zero-dimensional perovskite Cs4PbBr6 (R-3c); optB86b-vdW (remark: without LO-TO splitting); ω_max(Γ) 122 1/cm; vs lab value: Cs4PbBr6 (R-3c): highest zone-centre phonon = 126 cm⁻¹ (film, Raman spectroscopy)